Computed values

DFT (r2SCAN) run on monoclinic double perovskite NbO₆ScSr₂ finished: computed minimum direct band gap = 3.56 eV
hybrid DFT (HSE06) run on scheelite-type BaMoO₄ (I4₁/a) finished: computed minimum direct band gap = 5.58 eV, computed band gap in the presence of spin-orbit coupling = 5.57 eV; vs lab value: optical gap 4.5 eV (scheelite, powder, ball-milled 5 h at 500 rpm, crystallite size 24 nm, UV-Vis absorption), optical gap 4.3 eV (scheelite, powder, solid-state synthesis at 900 C, crystallite size 154 nm, UV-Vis absorption)
hybrid DFT (HSE06) run on KNbO₅Ti (Pnma) finished: computed minimum direct band gap = 4.60 eV, computed band gap in the presence of spin-orbit coupling = 4.47 eV; vs lab value: band gap 3.6 eV (powder)
hybrid DFT (HSE06) run on O₈Sn₃Zn₂ (C2/m) finished: computed minimum direct band gap = 3.25 eV
hybrid DFT (HSE06) run on Ga₄HgP₄Se (Cm) finished: computed minimum direct band gap = 2.00 eV, computed band gap in the presence of spin-orbit coupling = 1.95 eV, crystal density = 5.19 g/cm³, E_compound − E_competing phases = 22 meV atom⁻¹
hybrid DFT (HSE06) run on K₂O₇Sn₃ (Pnma) finished: computed minimum direct band gap = 3.58 eV
hybrid DFT (HSE06) run on O₄WZn₂ (C2/c) finished: computed minimum direct band gap = 1.91 eV
DFT (r2SCAN) run on O₆P₂Pd (Pmna) finished: computed minimum direct band gap = 2.25 eV
hybrid DFT (HSE06) run on Ba₂InSbTe₅ (Pnma) finished: computed minimum direct band gap = 1.38 eV, computed band gap in the presence of spin-orbit coupling = 1.17 eV
hybrid DFT (HSE06) run on BaO₆SrTi₂ (I4mm) finished: computed minimum direct band gap = 3.38 eV, computed band gap in the presence of spin-orbit coupling = 3.38 eV, crystal density = 5.59 g/cm³, E_compound − E_competing phases = 9 meV atom⁻¹; vs lab value: Ba0.5Sr0.5TiO3 (alloy, Pm-3m): optical gap 3.96 eV (film); BaO6SrTi2 (alloy, Pm-3m): smallest direct gap 3.96 eV (film, optical transmittance)
hybrid DFT (HSE06) run on O₇Tl₄V₂ (P3̄m1) finished: computed minimum direct band gap = 3.47 eV, crystal density = 6.96 g/cm³, E_compound − E_competing phases = -5 meV atom⁻¹; vs lab value: O7Tl4V2 (phase not stated): density 8.21 g/cm³ (292 K)
hybrid DFT (HSE06) run on InLuO₃ (P6₃cm) finished: computed minimum direct band gap = 3.55 eV
hybrid DFT (HSE06) run on Cd₂Te₃Zn (Cc) finished: computed minimum direct band gap = 1.76 eV
hybrid DFT (HSE06) run on CdCu₂S₂SnTe₂ (Fmm2) finished: computed minimum direct band gap = 0.63 eV, computed band gap in the presence of spin-orbit coupling = 0.56 eV, crystal density = 5.46 g/cm³, E_compound − E_competing phases = 47 meV atom⁻¹
hybrid DFT (HSE06) run on luzonite AlAs₄Ga₃ finished: computed minimum direct band gap = 1.66 eV; vs lab value: Ga0.75Al0.25As (alloy, F-43m): band gap 1.81 eV (film, 300 K, direct, reflectivity)
hybrid DFT (HSE06) run on rhombohedral AlLaO₃ (R3̄c) finished: computed minimum direct band gap = 5.52 eV, crystal density = 6.55 g/cm³, E_compound − E_competing phases = -44 meV atom⁻¹; vs lab value: band gap 5.6 eV (single crystal, optical measurement), density 6.532 g/cm³ (perovskite, from unit-cell volume)